Crystal; Space group; Case; Functional; Remark; Result; lab value
GeN₄Si₂; I4̄2d; B_{Ge} center, 1 in every 4 substituted; PBEsol; doubtful: it includes the strain energy of another functional's geometry; substitution energy 0.30 eV; -
zinc-blende SnC; F-43m; -; PBE; -; highest zone-centre vibration of the computed cell 614.4 cm⁻¹; -
CdI2-type Se₂Sn; -; sheet, 2 layers thick; PBE+D3; -; calculated band gap 0.63 eV; bulk Se2Sn (P-3m1): band gap 1.02 eV
ordered SnS₁.₅Se₀.₅; Cm; sheet, layer number N = 1; r2SCAN+D3(BJ); doubtful; ionization energy 6.58 eV; -
NbSnS4; P2/m; sheet, 1 layer; PBE+D3(BJ); -; cleavage energy 0.42 J/m2; -
ordered Sn₀.₇₅Si₀.₂₅; P4̄m2; -; PET-OMat-S (machine-learned potential); -; "shear modulus (Hill average) 25.79 GPa; Young's modulus (Hill average) 64.03 GPa; energy of mixing from Si and Sn in the Fd-3m structure 115.3 meV/atom; Poisson's ratio (Hill average) 0.241; longitudinal speed of sound in a polycrystal 3.907 km/s; transverse speed of sound in a polycrystal 2.282 km/s"; -
trigonal Te; P3221; (0001) surface, 15.9 Å film; r2SCAN+rVV10; doubtful: it includes the strain energy of another functional's geometry; surface energy 0.59 J/m2; -
NbO₅Ta; Pmm2; -; LDA; -; "calculated widest gap near the Fermi level 1.557 eV; calculated gap between filled and empty levels 1.557 eV"; -
FK₃Te; R3̄m; -; PBEsol; -; volume 28.3 Å³/atom; -
Cl₃Zr; P6₃/mcm; W_{Zr} center, 1 in every 6 substituted; TPSS; -; density of states within about 0.4 eV of the Fermi level 0.364 states/eV per atom; -
In₄O₃Te₃; P1; Va_{In} (q = 0) center (site 3 of 4), 30-atom host supercell; r2SCAN; -; density of states within about 0.4 eV of the Fermi level 0.185 states/eV per atom; -
η-AuSn₄; Ccce; -; PET-OMat-S (machine-learned potential); -; volume 26.4 Å³/atom; AuSn4 (Aea2): volume 24.84 Å³/atom (diffraction)
RuW; R3̄m; (112̄0) slab, d_slab = 6.9 Å; r2SCAN+SOC; doubtful: it includes the strain energy of another functional's geometry; surface energy 2.94 J/m2; -
ordered InSe₀.₅S₀.₅; R3m; sheet, 3 layers thick; PBE0@PBE; -; calculated band gap 2.14 eV; -
B2NAs; P-4m2; neutral As-on-N antisite, 32-atom cell, from the pure elements; PBEsol; doubtful: it includes the strain energy of another functional's geometry; formation energy 0.03 eV; -
Ba₂O₆PbZr; P4/mmm; -; r2SCAN; -; volume 15.3 Å³/atom; -
ordered In₀.₅Ga₀.₅As₀.₅Sb₀.₅; P3m1; (112̄0) slab, d_slab = 8.7 Å; PW91; -; ionization energy 4.76 eV; -
CdI2-type GeI₂; -; -; rev-vdW-DF2; -; "lattice constant a 4.243 Å; lattice constant c 6.924 Å"; a = 4.249, c = 6.833 Å (hexagonal, single crystal)
ordered W₀.₅Mo₀.₅Se₂; -; sheet; r2SCAN; -; ionization energy 5.40 eV; -
stishovite (SiO2); P42/mnm; (001) surface, 6.7 Å film; PBE; -; electron affinity 4.40 eV; SiO2 (amorphous): electron affinity 0.9 eV (300 K, approximate)
Al₅GaN₅P; Cm; -; PBEsol; -; volume 11.9 Å³/atom; -
ordered PbHf₀.₅Ti₀.₅O₃; P4/mmm; -; PBE; -; volume 13.4 Å³/atom; -
rock-salt BaSe; -; (1 1 0) slab, d_slab = 11.6 Å; HSE06@PBE; -; calculated smallest direct gap 2.363 eV; bulk BaSe (NaCl type, Fm-3m): smallest direct gap 3.66 eV (single crystal, 2 K, direct gap at X point)
body-centered cubic Ta; -; (1 1 0) slab, d_slab = 13.9 Å; PET-OMat-S (machine-learned potential); -; surface energy 2.22 J/m2; Ta (bcc, Im-3m): mean surface energy 2.8 J/m²
ordered In₀.₄Ga₀.₄Al₀.₂As; Cm; (0 1 0) slab, d_slab = 8.2 Å; PBEsol; -; calculated band gap 1.10 eV; -
C15 Al₂Ca; -; Va_{Al} (q = 0) center, Ca-rich environment, 24 atoms per supercell; PBE+D3(BJ); doubtful: it includes the strain energy of another functional's geometry; formation energy 1.11 eV; -
2H-Ag; -; (0001) slab, d_slab = 18.8 Å; MEAM (force field); -; surface energy 0.82 J/m2; Ag (Fm-3m): mean surface energy 1.14 J/m² (crystal-vapor)
ordered CdZnSn₀.₅Ge₀.₅O₄; Pmm2; -; LDA; -; mean electron effective mass 0.18 m_e; -
ordered AlAs₀.₅Sb₀.₅; R3m; (112̄0) slab, d_slab = 10.6 Å; PBE; -; electron affinity 4.41 eV; -
CaCd2C3N6; C2/m; O substituting for N (site 1 of 2), 8.33% O; rev-vdW-DF2; -; "calculated widest gap near the Fermi level 2.103 eV; calculated gap between filled and empty levels 0.000 eV"; -
BCl₂KO₃Zn₂; R32; S_{Cl} center, 1 in every 8 substituted; PBE; -; "net spin moment of the cell 1 μB; largest spin moment on one atom 0.827 μB"; -
AlMn₂Zn; P4/mmm; (1 1 0) slab, d_slab = 5.8 Å; PBEsol; -; net magnetic moment 1.55 μB/atom; -